Simulation summary

SnHgCu2STe3 (Cm); r2SCAN+SOC; electronic density of states near the Fermi level (within about 0.4 eV): 0.109 states/eV per atom
Ni4CaO8 (R-3m), S dopant on a Ni site (site 1 of 2), substitution level 1/8; PBEsol; electronic density of states near the Fermi level (within about 0.4 eV): 0.472 states/eV per atom; spin polarization around the Fermi energy: 31.13 %; net spin magnetic moment per cell: 5.698 Bohr magnetons; maximum local spin moment: 1.510 Bohr magnetons
Sc2In3GaN6 (C2/m), neutral Ga-on-In antisite (site 1 of 2), 36-atom cell; r²SCAN; average outward displacement of the defect's nearest neighbors: -0.094 Å; displacement d_max of the most displaced host atom: 0.240 Å
(001)-oriented CrW surface (Imma), slab thickness = 8.5 Å; HISS+SOC; electronic density of states near the Fermi level (within about 0.2 eV): 0.534 states/eV per atom
Ca3Pd2Ag (P4/mmm), Mg substituting for Ag, 1 in 4; r2SCAN+SOC; electronic density of states near the Fermi level (within about 0.4 eV): 0.386 states/eV per atom
(110)-oriented SnLi2K2Te4 surface (Fmm2), slab thickness = 13.0 Å; r²SCAN; electron affinity χ: 4.05 eV
(010)-oriented BaN3Cl surface (P2_1/m), slab thickness = 6.7 Å; BEEF-vdW; VBM depth below vacuum: 5.89 eV
B2 CuPd (Pm-3m), Pt dopant on a Cu site, substitution level 1/16; r²SCAN; cell parameter a: 2.991 Å; ⟨dNN⟩ (dopant site, 8-fold coordination): 2.650 Å; volumetric strain based on volume per atom: 1.144 %
Zr3SSe5 (Cm); r2SCAN+rVV10; calculated band gap Eg: 0.68 eV
Al2Ga4AsSb5 (P3m1), Sn dopant on a Sb site (site 3 of 5), substitution level 1/20; r²SCAN; cell parameter a: 4.298 Å; c-axis lattice parameter: 21.05 Å; ⟨dNN⟩ (dopant site, 4-fold coordination): 2.631 Å; volumetric strain based on volume per atom: 0.005 %
(100)-oriented InTeS surface (Cmcm), slab thickness = 7.8 Å; r²SCAN (remark: doubtful: it includes the strain energy of another functional's geometry); E_surf: 0.60 J m⁻²
InS (Pnnm), Ir substituting for S, 1 in 16; vdW-DF (remark: doubtful: it includes the strain energy of another functional's geometry); substitution energy E_sub: 3.65 eV
Zn5CdSeTe5 (P3m1), neutral O at an interstitial site, simulation box of 48 atoms; HSE06; calculated largest energy gap near the Fermi level: 1.903 eV; calculated HOMO-LUMO gap: 1.903 eV
PbTi2Ba3O9 (Amm2); TASK; calculated largest energy gap near the Fermi level: 1.251 eV; calculated HOMO-LUMO gap: 1.251 eV
(110)-oriented Cu2PtCo surface (P4mm), slab thickness = 7.5 Å; HISS; work function Φ: 4.60 eV
InCu5 (Cmmm); PBEsol; electronic density of states near the Fermi level (within about 0.2 eV): 0.319 states/eV per atom
(10-10)-oriented Sn6PtSr2 surface (P-3m1), slab thickness = 11.6 Å; HSE06 (remark: doubtful); electronic density of states near the Fermi level (within about 0.2 eV): 0.327 states/eV per atom
ordered Mg0.25Cd0.25Zn0.5O (R3m), neutral O vacancy (next to 1 Cd and 3 Mg), simulation box of 32 atoms; HSEsol; calculated largest energy gap near the Fermi level: 1.992 eV; calculated HOMO-LUMO gap: 1.992 eV
HfBr2I2 (P2/c), neutral Br vacancy, simulation box of 30 atoms; HSE06+D3(BJ); calculated largest energy gap near the Fermi level: 1.680 eV; calculated HOMO-LUMO gap: 1.365 eV; net spin magnetic moment per cell: 1 Bohr magnetons; maximum local spin moment: 0.281 Bohr magnetons
(010)-oriented BiMoO4 surface (Pnc2), slab thickness = 5.4 Å; LDA; calculated band gap Eg: 0.00 eV
TiMoSe4 (C2/m); rVV10; ΔHf: -0.71 eV/atom
Sr2Pd4Zn5 (Fmmm), neutral Zn vacancy (site 3 of 3), 33-atom cell; r²SCAN; electronic density of states near the Fermi level (within about 0.4 eV): 0.306 states/eV per atom
CuPt7 (Fm-3m); vdW-DF3-opt2; electronic density of states near the Fermi level (within about 0.4 eV): 1.198 states/eV per atom
ordered AgAl0.5Ga0.5Te2 (I-4); PET-OMat-S (machine-learned potential); ΔHf: -0.33 eV/atom
HgCd5Te6 (P31m); Stillinger-Weber (force field); shear modulus (VRH average): 18.95 GPa; isotropic Young's modulus in the Voigt–Reuss–Hill (VRH) scheme: 49.51 GPa; frequency of the highest optical mode at Γ in the computed cell: 201.3 cm^-1; E_mix (ref. HgTe and CdTe, both P63mc): 0.009 meV per atom; polycrystalline Poisson's ratio ν (Hill average): 0.306; speed of sound (longitudinal, polycrystalline): 3.300 km s⁻¹
Cs2HfCl4Br2 (C2/m); TM (remark: doubtful: it includes the strain energy of another functional's geometry); ΔHf: -2.07 eV/atom
(010)-oriented HfIn2SiO7 surface (Cm), slab thickness = 13.2 Å; HSE06; VBM depth below vacuum: 7.82 eV
ordered Ta1.5Nb0.5SnO6 (P1); PBEsol; calculated band gap Eg: 1.98 eV
V2Ca3O8 (C2/m), Zr dopant on a vanadium site, substitution level 1/8; DD-RSH-CAM (remark: doubtful); calculated largest energy gap near the Fermi level: 4.168 eV [experiment: undoped V2Ca3O8 (R3c): optical gap = 3.55 eV (powder, UV-vis diffuse reflectance onset)]
InAsS3 (Pnma), Si dopant on an As site, substitution level 1/8; rVV10 (remark: doubtful); substitution energy E_sub: 0.24 eV
VNbGe2Sb2 (P4mm), Sc dopant on a Nb site, substitution level 1/4; LDA (remark: doubtful: it includes the strain energy of another functional's geometry); substitution energy E_sub: -0.62 eV
SrMnBi2 (C2), neutral Mn vacancy (site 1 of 2), 32-atom cell; PBEsol (remark: doubtful: the moment doesn't fit the electron count, so bands are partly filled on this k-mesh); calculated HOMO-LUMO gap: 0.000 eV